Calculated properties

With PBE0@PBE, we obtain for a freestanding sheet of Pb3BiSb5Te12 a theoretical smallest direct gap of 1.945 eV.
With LDA, we obtain for the hafnium zirconium niobium oxide Hf2ZrNbO8 (space group Pmm2) (+1.6% (001) biaxial strain, out-of-plane dimension fixed) (remark: doubtful) a density of states within about 0.4 eV of the Fermi level of 0.300 states/eV per atom.
Calculations on spinel ZnNi2O4 (ε_biax = +2% in the (111) plane) with PBEsol yield a lattice constant a of 8.218 Å, a density of 5.913 g/cm³, a mean distance to the nearest neighbour of 1.943 Å, a shortest distance from Zn to its first shell of neighbours of 1.957 Å, a longest distance from Zn to its first shell of neighbours of 1.983 Å and a strain normal to the (111) plane of -1.887 %.
With PBEsol, we obtain for Mn2SeTe (space group P3m1) (remark: not the ground state) an elastic constant C33 of 67.73 GPa, an elastic constant C44 of 6.27 GPa, a largest spin moment on one atom of 4.611 μB, a Poisson's ratio (Hill average) of 0.427, a longitudinal speed of sound in a polycrystal of 3.554 km/s and a transverse speed of sound in a polycrystal of 1.266 km/s.
With optB88-vdW, we obtain for the copper tantalum sulfide CuTaS3 (space group Pnma) (ε_biax = +2% in the (001) plane) a mean electron effective mass of 1.09 electron masses.
Calculations on the tungsten molybdenum rhenium sulfide W2MoReS8 (space group Pmm2) with LDA (remark: doubtful: it includes the strain energy of another functional's geometry) yield a formation energy of -0.9 eV per atom.
With GW (G0W0@PBEsol), we obtain for the tin oxide SnO2 (space group P3221) a theoretical band gap of 3.4 eV. In the lab, SnO2 (P42/mnm) shows a band gap of 3.6 eV (300 K, optical).
Calculations on Si3GeN4SeO (space group P1) (ε_biax = -0.75% in the (100) plane) with PBE+D3(BJ) yield a mean electron effective mass of 0.69 electron masses.
Calculations on a sheet of TaWS2Se2 (+0.8% uniaxial strain in its plane, at right angles to a shortest lattice vector) with r²SCAN yield a density of states within about 0.2 eV of the Fermi level of 0.390 states/eV per atom, an energy relative to the unstrained cell of 0.627 meV/atom and a uniaxial stress, positive in tension of 0.907 N/m.
With PBE, we obtain for K2BaSi4 (space group Ima2) (-0.75% biaxial strain in the (001) plane) an energy relative to the unstrained cell of 0.336 meV/atom and a mean in-plane stress, positive in tension of -0.237 GPa.
With LDA, we obtain for the lead germanide PbGe (space group I-4m2) (using the PbSn cell parameters) a density of states within about 0.2 eV of the Fermi level of 0.695 states/eV per atom and a mean Fermi velocity of 9.803 10⁵ m/s.
Calculations on intermetallic Sc2AgSn (space group F-43m) with PBE yield a volume of 22 Å³ per atom.
With PET-OMAD-S (machine-learned potential), we obtain for polar orthorhombic HfO2 (space group Pca21) (+2% strain applied along the [100] axis) an energy relative to the unstrained cell of 4.193 meV/atom and a uniaxial stress, positive in tension of 6.036 GPa.
Calculations on the lead titanium niobium oxide Pb2TiNbO6 (space group P4/mmm) with SevenNet-l3i5 (machine-learned potential) yield a volume of 13 Å³ per atom.
With PET-OMAD-S (machine-learned potential), we obtain for chalcopyrite CuAlTe2 a shear modulus (Hill average) of 21.28 GPa, a Young's modulus (Hill average) of 56.70 GPa, an elastic constant C11 of 73.33 GPa, an elastic constant C12 of 47.12 GPa, an elastic constant C13 of 47.93 GPa and an elastic constant C33 of 73.74 GPa.
With r²SCAN, we obtain for In2O3 (space group Pbcn) (+0.5% biaxial strain in the (001) plane) a mean electron effective mass of 0.17 electron masses. In experiments on unstrained In2O3 (cubic, Ia-3), the electron mass is 0.3 m_e.